DFT results

Q: What does r2SCAN+rVV10 give for zinc nitrate (space group R-3)?
A: The density is 3.28 g/cm^3, the E_hull (compound itself excluded from the hull) is 13 meV per atom and the E_coh is 3.78 eV atom⁻¹.

Task: estimate the r2SCAN+rVV10 result for CaPbSnSe3 (space group P3m1).
Answer: density 6.07 g/cm^3, E_hull (compound itself excluded from the hull) 46 meV per atom and E_coh 3.93 eV atom⁻¹

Q: What does r2SCAN, at 300 K with vibrations give for rutile HfO2 (space group P42/mnm)?
A: The mean atomic volume at room temperature (r²SCAN, lattice vibrations included) is 12.64 Å³/atom.
As measured, HfO2 (P21/c) has a volume of 11.53 Å³/atom (diffraction).

Q: What does HSE06 give for ordered BeSe0.25S0.75 (space group P-43m)?
A: The calculated bandgap is 3.57 eV.

Task: estimate the r²SCAN result for As2BeSi (space group Pmc2_1).
Answer: atomic volume 18.9 Å³/atom

Q: What does r2SCAN+rVV10 give for AgCsTe3Y(1 3 1) (space group Cmcm)?
A: The surface energy γ is 0.39 J/m2.

Task: estimate the HSEsol result for tin telluride (space group P2_13).
Answer: magnetic moment per atom 0.00 μB per atom

Task: estimate the r²SCAN result for HfScTi (space group Ama2).
Answer: density 7.07 g/cm^3, E_coh 4.97 eV atom⁻¹ and density of states at the Fermi energy 0.815 per eV per atom

Q: What does Boltzmann equation in r2SCAN+rVV10, with Mg's mass set to 112.4 give for ordered Mg0.5Cd0.5Sb2 (space group F222) (temperature: 300, mass of: Mg, mass: 112.4)?
A: The share of κ_lat due to interband phonon tunnelling at room temperature (r2SCAN, Boltzmann equation, mass substitution on one element) is 4.10 %, the Γ_4ph/Γ_total of heat-carrying phonons at room temperature (r2SCAN, BTE, mass of one element changed) is 10.2 %, the mean free path Λ_50 at which the normalized cumulative κ_lat reaches 0.5 (r²SCAN BTE, one element's mass modified, T = 300 K) is 43.5 nm, the BTE-calculated LTC along the a axis at room temperature using r2SCAN with one element assigned a different mass is 1.29 W/(m·K), the b-axis lattice thermal conductivity at room temperature (BTE, r2SCAN) with the atomic mass of one element changed is 1.75 W/(m·K) and the phonon thermal conductivity in the c direction at room temperature from the BTE with r2SCAN force constants and one element assigned a different mass is 2.55 W/(m·K).

Task: estimate the r²SCAN result for F8Nb3O10Ta3 (space group Cm).
Answer: magnetic moment per atom 0.00 μB per atom

Q: What does r2SCAN+U give for AlCr6O24Rh3 (space group R3)?
A: The magnetic moment per atom is 0.00 μB per atom.

Q: What does r2SCAN+rVV10 with independent particles and HSE06's gap, at 589 nm give for NaDyS2 (space group R-3m) (remark: 4f levels left out)?
A: The birefringence Δn at 589 nm for a photon energy below the direct gap is 0.138 and the refractive index n at 589 nm (below the direct band gap) is 2.33.

Q: What does r²SCAN give for Cd3Cu2Y4 (space group P2/m)?
A: The ΔE_f is -0.32 eV atom⁻¹.

Q: What does r2SCAN+rVV10 give for WC-type tantalum arsenide?
A: The shear modulus of elasticity is 116 GPa and the elastic modulus (E) is 290 GPa.

Task: estimate the r2SCAN+rVV10 result for the (001) surface of Na7Ge3Se7 (space group P-1).
Answer: VBM depth below vacuum 4.37 eV

Q: What does r²SCAN give for copper zinc silicon sulfide(0 1 0) (space group Pc)?
A: The VBM depth below vacuum is 5.25 eV.